Within r2SCAN, LuInSi2O7 [C2] is found to have a directionally averaged hole effective mass (harmonic mean) of 3.059 m₀. Within LDA, Sr2ZrSnO6 [Pm] is found to have an electron band mass of 0.50 m₀. Within r2SCAN, BaPdGe3 [I4mm] (under 1 GPa pressure) is found to have a volume of 22 A^3/atom. Within HSEsol, Ta3Cr2 [I4/mmm] (with the lattice vectors of Ta3Mo2) is found to have a computed band-gap energy of 0.0 eV. Within PBEsol, ordered Mg0.25Cd0.75Te [I-42m] (remark: without LO-TO splitting) is found to have a top zone-centre optical mode of 247 cm⁻¹. Within r2SCAN, ZrWSn2S8 [C2/m] is found to have a lowest optical-branch frequency at the BZ center (negative for an imaginary mode) of -64.67 cm⁻¹. BeHgS2 [Pmc21] was studied in PET-MAD-S 1.6 (machine-learned potential), where its lowest optical-branch frequency at the BZ center (negative for an imaginary mode) equals 28.87 cm⁻¹. Within PET-MAD-S 1.6 (machine-learned potential), Mg4CdZnSe6 [P2/m] (remark: without LO-TO splitting) is found to have a top zone-centre optical mode of 324 cm⁻¹. Within MS-B86bl, FeAl [Pm-3m] is found to have a near-Fermi-level density of states (DOS, window half-width ≈ 0.4 eV) of 1.083 states/eV per atom, a spin polarisation near the Fermi level of -71.73 % and a maximum atom-resolved spin moment of 0.695 Bohr magnetons. Measurements on it find an ordered moment of 0 μB (for Fe). MoNi3Al2 [P4/mmm] was studied in r2SCAN, where its volume equals 12 A^3/atom. ordered In0.5Al0.5Zr3 [P4/mmm] was studied in HSE06, where its lowest optical-branch frequency at the BZ center (negative for an imaginary mode) equals 114.2 cm⁻¹. Within DD-r²SCANH, BaMg5P4 [P-3m1] (uniaxial strain ∥ [1-100]: +2.25%, transverse dimensions constant) is found to have a computed lowest direct band-gap energy E_dir of 2.490 eV. Lu3InS6 [R3] was studied in r2SCAN, where its static dielectric constant κ equals 16. Zr5Mo [Cmmm] was studied in PET-MAD-S 1.6 (machine-learned potential) (remark: without LO-TO splitting), where its top zone-centre optical mode equals 185 cm⁻¹. Within r2SCAN, VGeO4 [I-4] (uniaxial strain ∥ [001]: -3%, transverse dimensions constant) is found to have a magnetic moment of 0.2 μB/atom. Within r2SCAN, Ba5Bi2OS [P4/mmm] is found to have a computed lowest direct band-gap energy E_dir of 0.828 eV.